DFT results

1. trigonal Sc2InN3 in P-3m1, #164: PET-MAD-S 1.6+D3(BJ) (machine-learned potential) bulk modulus B 201 GPa
2. monoclinic ordered Ge1.5Si1.5N4 in C2, #5: PET-OMat-S (machine-learned potential) bulk modulus B 216 GPa
3. orthorhombic Nb2O5 in Pbam, #55: SevenNet-l3i5 (machine-learned potential) atomic volume 18.6 Å3/atom [lab value: Nb2O5 (C2/c): volume 11.91 Å³/atom (diffraction)]
4. wurtzite BP: GFN1-xTB (tight binding) calculated minimum direct band gap 2.622 eV [lab value: BP (F-43m): smallest direct gap 4.25 eV (film, photo- and electroreflectance)]